{"formula": "AlInO₃", "sg": "R3̄c, #167", "case": "+2% biaxial strain in the (0001) plane", "xc": "PBE", "(0001) out-of-plane strain [%]": -1.124}
{"formula": "Mg₂SSe", "sg": "P4/mmm, #123", "case": "-1.5% uniaxial strain along [110]", "xc": "PBEsol", "reciprocal of the direction-averaged inverse hole effective mass [m_0]": 0.404, "strain energy [meV per atom]": 1.747, "uniaxial stress (+ tensile, − compressive) [GPa]": -2.004}
{"formula": "ScTaCl₈", "sg": "P2, #3", "case": "-1% biaxial strain in the (001) plane", "xc": "PBE+D3(BJ)", "strain energy [meV per atom]": 0.619, "⟨σ_∥⟩ (tension positive) [GPa]": -0.384}
{"formula": "NaBiS₂", "sg": "R3̄m, #166", "xc": "PBE+D3(BJ)", "formation enthalpy [eV/atom]": -0.89}
{"formula": "TiTa₅Ru₆", "sg": "P2/m, #10", "case": "at 3 GPa", "xc": "r2SCAN", "maximum distance from Ta to its first-shell neighbors [Å]": 2.922, "(V − V_0)/V_0 [%]": -1.105}
{"formula": "L12 Ni₃Mn", "xc": "MACE-MPA-0 (machine-learned potential)", "remark": "without LO-TO splitting", "highest optical phonon frequency at Γ [cm-1]": 264}
{"formula": "HfSi₅N₈", "sg": "R3̄m, #166", "xc": "MACE-MPA-0 (machine-learned potential)", "elastic constant C44 [GPa]": 191.4}
{"formula": "GeBrI", "case": "sheet", "xc": "r2SCAN", "remark": "doubtful", "ionization potential [eV]": 6.67}
{"formula": "MgGeN₂", "sg": "P3m1, #156", "case": "+0.8% biaxial strain in the (0001) plane", "xc": "PBEsol", "a [Å]": 3.235, "length of lattice vector c [Å]": 5.348, "ρ_calc [g/cm³]": 4.281, "avg. NN distance r_NN [Å]": 1.881, "shortest center-to-vertex distance in the Mg coordination polyhedron [Å]": 1.995, "maximum distance from Mg to its first-shell neighbors [Å]": 2.149, "observed": "unstrained MgGeN2 (Pna21): density = 4.41 g/cm³ (X-ray density, X-ray powder diffraction)"}
{"formula": "BiSbTe₃", "case": "2D form", "xc": "PBE0@PBE", "computed energy gap [eV]": 1.69}
{"formula": "ZrMn₂", "sg": "Fd3̄m, #227", "case": "on the lattice of ZrV2", "xc": "AM05", "electronic density of states near the Fermi level (within about 0.2 eV) [states/eV per atom]": 1.208, "near-E_F spin polarization [%]": 54.04, "largest local spin magnetic moment μ_spin [μB]": 1.387}
{"formula": "NdB₆", "sg": "Pm3̄m, #221", "xc": "PBE", "remark": "not the ground state", "ρ_calc [g/cm³]": 4.917, "avg. NN distance r_NN [Å]": 1.849, "a [Å]": 4.133, "avg. NN distance at the Nd site (24 neighbors) [Å]": 3.037, "observed": "density = 4.948 g/cm³, a = 4.126 Å (260 K, X-ray diffraction)"}
{"formula": "MgCu₂Se₂", "sg": "P4̄m2, #115", "case": "-0.5% uniaxial strain along [100]", "xc": "PBE", "atomic volume [Å³ per atom]": 20.2}
{"formula": "BaHfSbBi", "sg": "R3m", "xc": "PET-MAD-S 1.6 (machine-learned potential)", "formation enthalpy [eV/atom]": -0.83}
{"formula": "Ag₂InSn", "sg": "P4/mmm, #123", "xc": "PBEsol", "electronic density of states near the Fermi level (within about 0.2 eV) [states/eV per atom]": 0.327, "average v_F [10⁵ m/s]": 11.57}
{"formula": "InGaAlSb3", "sg": "Imm2", "case": "-1% biaxial strain in the (100) plane", "xc": "PBEsol", "strain energy [meV per atom]": 2.001, "⟨σ_∥⟩ (tension positive) [GPa]": -1.018}
{"formula": "Ga₅AlN₂P₄", "sg": "Cm, #8", "xc": "PBEsol", "a [Å]": 13.55, "b-axis length [Å]": 3.620, "length of lattice vector c [Å]": 8.568, "ρ_calc [g/cm³]": 4.331, "avg. NN distance r_NN [Å]": 2.130, "conventional unit-cell parameter β [degrees]": 105.8}
{"formula": "Cs₄MgAs₂Cl₁₂", "sg": "R3̄m, #166", "case": "+0.5% biaxial strain in the (10-10) plane", "xc": "PBE+D3(BJ)", "computed minimum direct band gap [eV]": 3.150}
{"formula": "Ti₂TaNbB₈", "sg": "Pmmm, #47", "xc": "PET-OMat-S (machine-learned potential)", "Hill-averaged shear modulus G_H [GPa]": 226.6, "modulus of elasticity (Hill average) [GPa]": 529.9}
{"formula": "Ga₂AsBi", "sg": "P4̄m2, #115", "xc": "PBEsol", "remark": "doubtful: the cell is unstable against strain in DFT", "modulus of elasticity (Hill average) [GPa]": 61.99, "Poisson's ratio ν_H in the Hill approximation": 0.306, "polycrystalline P-wave velocity [km/s]": 3.621, "isotropic aggregate V_S [km/s]": 1.913, "elastic Debye temperature θ_D [K]": 211.9}
{"formula": "FePt₂In", "sg": "P4/mmm, #123", "xc": "PBE", "largest local spin magnetic moment μ_spin [μB]": 2.970}
{"formula": "L12 LaSn₃", "sg": "Pm3̄m, #221", "xc": "PBE", "ρ_calc [g/cm³]": 7.341, "avg. NN distance r_NN [Å]": 3.408, "a [Å]": 4.820, "avg. NN distance at the Sn site (12 neighbors) [Å]": 3.408, "observed": "a = 4.77 Å (L1_2)"}
{"formula": "Ba₂ZrSnO₆", "sg": "P4/mmm, #123", "xc": "MACE-MPA-0 (machine-learned potential)", "remark": "without LO-TO splitting", "highest optical phonon frequency at Γ [cm-1]": 662}
{"formula": "WMoSeSTe2", "sg": "P3m1", "case": "-0.8% uniaxial strain along [11-20]", "xc": "rev-vdW-DF2", "atomic volume [Å³ per atom]": 21.9}
{"formula": "fluorite-type CoSi2", "sg": "Fm-3m", "case": "-2% biaxial strain in the (001) plane", "xc": "RPBE", "atomic volume [Å³ per atom]": 12.9, "observed": "unstrained CoSi2 (Fm-3m): volume = 12.87 Å³/atom (diffraction)"}
{"formula": "NiBi₂SnO₆", "sg": "Cm, #8", "xc": "HSE06", "remark": "not the ground state", "largest local spin magnetic moment μ_spin [μB]": 1.706}
{"formula": "PbSi₂CGe₂", "sg": "P3m1, #156", "case": "-0.8% biaxial strain in the (0001) plane", "xc": "rVV10", "atomic volume [Å³ per atom]": 19.3}
{"formula": "ScInN2", "sg": "R-3m", "case": "+1% biaxial strain in the (0001) plane, other dimensions held", "xc": "r2SCAN", "computed minimum direct band gap [eV]": 1.748}
{"formula": "Ag₂PdSn", "sg": "Pm, #6", "case": "-0.5% biaxial strain in the (100) plane", "xc": "r2SCAN", "maximum distance from Sn to its first-shell neighbors [Å]": 3.162, "(100) out-of-plane strain [%]": 0.677}
{"formula": "Fe₆PtNi", "sg": "P4/mmm, #123", "xc": "MACE-MPA-0 (machine-learned potential)", "formation enthalpy [eV/atom]": -0.02}
{"formula": "SrNbO₂Se", "sg": "P4/mmm, #123", "xc": "PW91", "computed energy gap [eV]": 0.00}
{"formula": "monoclinic ZrO2", "sg": "P21/c", "case": "+2.25% biaxial strain in the (001) plane", "xc": "SevenNet-l3i5 (machine-learned potential)", "strain energy [meV per atom]": 13.27, "⟨σ_∥⟩ (tension positive) [GPa]": 7.551}